Calculated properties

## PdAuCu (space group I4mm)
DFT (PBEsol) results
formation energy: -0.1 eV/atom

## Mg2C3 (space group Pnnm)
DSH results
calculated band gap: 3.0 eV

## Nb3C2 (space group #164)
r2SCAN meta-GGA results
formation energy: -0.6 eV/atom

## AuPd2In (space group #123)
r2SCAN meta-GGA results
formation energy: -0.5 eV/atom

## Mg2RuSn (space group #194)
rSCAN results
remark: doubtful: it includes the strain energy of another functional's geometry
formation energy: -0.2 eV/atom

## AgBSeS (space group #9)
vdW-DF3-opt1 results
volume: 20 Å³/atom

## NaKSeO4 (space group #82)
MS-B86bl results
mean electron effective mass: 0.72 m_e

## Ca2Al3Ge (space group #187)
SevenNet-0 (machine-learned potential) results
remark: doubtful: it relaxed to a cell whose proportions differ from the given one's by over 8%; without LO-TO splitting
highest zone-center phonon frequency: 336 cm-1

## YCu2As2 (space group #164)
HISS+SOC results
density of states within about 0.2 eV of the Fermi level: 0.346 states/eV per atom

## Mn2Fe4Al3Sn3 (space group #44)
AM05 results
density of states within about 0.4 eV of the Fermi level: 0.683 states/eV per atom
spin polarisation near the Fermi level: -31.89 %
largest spin moment on one atom: 2.480 μB

## CuAl2AsS2 (space group I-4m2)
HSE06 hybrid DFT results
density: 3.544 g/cm³
mean distance to the nearest neighbour: 2.330 Å
lattice constant a: 3.840 Å
lattice constant c: 16.30 Å
mean distance from the S site to its 4 nearest neighbours: 2.323 Å

## ZnTe (space group P6422)
DFT (PBEsol) results
volume: 25 Å³/atom
experiment: ZnTe (F-43m): volume = 28.22 Å³/atom (diffraction)

## NaSnAs (space group #156)
HSE06 hybrid DFT results
mean electron effective mass: 0.23 m_e

## SrLaO4 (space group #8)
WC results
formation energy: -2.5 eV/atom

## MgCd2HgSe4 (space group #121), +1.2% equibiaxial strain in (001)
r2SCAN meta-GGA results
energy relative to the unstrained cell: 1.045 meV/atom
mean in-plane stress, positive in tension: 0.487 GPa

## YScTi (space group #107), at the lattice parameters of YScZr
optB88-vdW results
density of states within about 0.2 eV of the Fermi level: 1.873 states/eV per atom
mean Fermi velocity: 1.906 10⁵ m/s

## La3RhAl3Sn2 (space group P-62m)
r²SCAN+D3(BJ) results
density of states within about 0.2 eV of the Fermi level: 0.355 states/eV per atom

## NbMo2Pt (space group #131)
r²SCAN+D3(BJ)-ATM+SOC results
calculated band gap: 0.0 eV

## CsCdSb (space group #194)
PET-OMAD-S+D3(BJ) (machine-learned potential) results
remark: without LO-TO splitting
highest zone-center phonon frequency: 173 cm-1

## Ba3Sr2SnS6 (space group #5)
DFT (PBEsol) results
volume: 29 Å³/atom

## BaLa2Ga3 (space group #123), at the lattice parameters of CaLa2Ga3
r2SCAN meta-GGA results
mean distance to the nearest neighbour: 3.175 Å
mean distance from the Ba site to its 8 nearest neighbours: 3.402 Å

## TiMn7Ge4 (space group #12)
DFT (PBEsol) results
density: 8.062 g/cm³
mean distance to the nearest neighbour: 2.392 Å
lattice constant a: 4.929 Å
lattice constant b: 12.79 Å
lattice constant c: 4.929 Å
β of the conventional cell: 106.5 °

## HfAg5 (space group #123)
HSE06 hybrid DFT results
remark: without LO-TO splitting
highest zone-center phonon frequency: 155 cm-1

## VRh (space group Cmmm), -0.8% uniaxial strain along [001]
SevenNet-l3i5 (machine-learned potential) results
lowest optical phonon at the zone centre (negative if imaginary): 75.75 cm⁻¹